{"formula": "thallium copper oxide (Tl2Cu2O3)", "sg": "C2/m", "xc": "r²SCAN+rVV10", "compression modulus [GPa]": 50}
{"formula": "cerium rhodium silicide (CeRh3Si2)", "sg": "Imma", "xc": "r²SCAN", "average volume per atom [Å3/atom]": 16.2}
{"formula": "intermetallic NiRhAl4", "sg": "R-3m", "xc": "GGA-PBE", "theoretical electronic band gap [eV]": 0.00}
{"formula": "lithium cobalt fluoride (LiCoF4)", "sg": "P2_1/c", "observed": "Néel temperature = 150 K (by neutron diffraction, on a powder)", "xc": "r²SCAN+U fit to orders, Monte Carlo", "Néel point from a spin-model fit to magnetic orders [K]": 119}
{"formula": "zinc molybdenum oxide (Zn2Mo3O8)", "sg": "R3m", "observed": "Zn2Mo3O8 (P63mc): smallest direct gap = 1.9 eV (single crystal, photoelectrochemical photocurrent spectrum)", "xc": "r²SCAN", "theoretical Eg (direct) [eV]": 1.66}
{"formula": "Ti5Mo2C3N4", "sg": "R-3m", "xc": "r²SCAN", "calculated density [g/cc]": 6.37, "energy relative to competing phases [meV per atom]": 19, "cohesive energy Ec [eV per atom]": 6.77, "DOS(EF) [per eV per atom]": 0.29}
{"formula": "V2SbAsO6", "sg": "R3", "xc": "r²SCAN", "magnetic moment [Bohr magnetons per atom]": 0.00}
{"formula": "IrTeI", "sg": "C2/m", "xc": "HSE", "theoretical electronic band gap [eV]": 1.37}
{"formula": "cesium niobium technetium telluride (Cs2Nb3Tc3Te6)", "sg": "P-6", "xc": "r²SCAN+rVV10", "average volume per atom [Å3/atom]": 29.5}
{"formula": "SbBrCl2", "sg": "Pnma", "xc": "r²SCAN+rVV10", "calculated density [g/cc]": 3.79, "energy relative to competing phases [meV per atom]": 2, "cohesive energy Ec [eV per atom]": 2.68}
{"formula": "Sc2ClF5", "sg": "Amm2", "xc": "r²SCAN+rVV10", "E_form [eV per atom]": -3.96}
{"formula": "cesium cobalt oxide (Cs5Co2O7)", "sg": "Cmcm", "xc": "r²SCAN+U", "largest site-resolved magnetic moment [Bohr magnetons]": 2.84, "μ0M [T]": 0.00, "energy of the lowest non-ferromagnetic order relative to the ferromagnetic state [meV per magnetic atom]": -291}
{"formula": "rubidium sodium iron chloride (Rb2NaFeCl6)", "sg": "Fm-3m", "xc": "r²SCAN+rVV10", "E_form [eV per atom]": -1.87}
{"formula": "Mn(SO4)F", "sg": "C2/c", "xc": "r²SCAN", "largest site-resolved magnetic moment [Bohr magnetons]": 3.32, "μ0M [T]": 0.00, "energy of the lowest non-ferromagnetic order relative to the ferromagnetic state [meV per magnetic atom]": -3}
{"formula": "BaSrEr2Se4S", "sg": "Cmcm", "xc": "GGA-PBE", "average volume per atom [Å3/atom]": 28.9}
{"formula": "orthorhombic perovskite SmFeO3", "observed": "volume = 11.64 Å³/atom (296 K, diffraction)", "xc": "r²SCAN", "average volume per atom [Å3/atom]": 11.6}
{"formula": "CuTe2Cl", "sg": "P2_1", "xc": "r²SCAN+rVV10", "calculated density [g/cc]": 5.24, "energy relative to competing phases [meV per atom]": 17, "cohesive energy Ec [eV per atom]": 2.97}
{"formula": "sodium lithium fluoride (NaLi5F6)", "sg": "P-3m1", "xc": "PBEsol, harmonic", "softest optical mode frequency at q = 0 in GGA-PBEsol (negative if unstable) [cm-1]": 86, "PBEsol wavenumber of the highest mode at q = 0 with no LO-TO correction [cm-1]": 607, "PBEsol frequency of the softest cell-doubling mode (negative values denote imaginary modes) [cm-1]": 44, "largest imaginary phonon frequency from PBEsol (shown as negative, 0 if none) [cm-1]": 0, "ω_max (PBEsol phonons) [cm-1]": 612, "centroid of the PBEsol phonon density of states [cm-1]": 296}
{"formula": "potassium tungsten oxide (K3W4O12)", "sg": "P4/mmm", "xc": "PBEsol, at 300 K with vibrations", "V(300 K) from PBEsol including phonons [Å3/atom]": 12.47}
{"formula": "thallium copper niobium sulfide (TlCu2NbS4)", "sg": "Ama2", "xc": "r²SCAN", "electronic dielectric permittivity εel (r2SCAN meta-GGA)": 6.79}
{"formula": "intermetallic LuFe3Co2", "sg": "P6/mmm", "xc": "GGA-PBE", "calculated density [g/cc]": 9.06, "energy relative to competing phases [meV per atom]": 43, "cohesive energy Ec [eV per atom]": 4.93, "DOS(EF) [per eV per atom]": 0.99}
{"formula": "sodium thallium gallium selenide (NaTlGa2Se4)", "sg": "I422", "xc": "HSE", "theoretical electronic band gap [eV]": 2.78}
{"formula": "chromium beryllium boride (CrBeB)", "sg": "Pnma", "xc": "r²SCAN", "calculated density [g/cc]": 4.98, "energy relative to competing phases [meV per atom]": 10, "cohesive energy Ec [eV per atom]": 4.79, "DOS(EF) [per eV per atom]": 0.43}
{"formula": "lanthanum yttrium scandium oxide (LaYSc2O6)", "sg": "Pmc2_1", "xc": "r²SCAN", "calculated density [g/cc]": 5.37, "energy relative to competing phases [meV per atom]": 18, "cohesive energy Ec [eV per atom]": 7.15}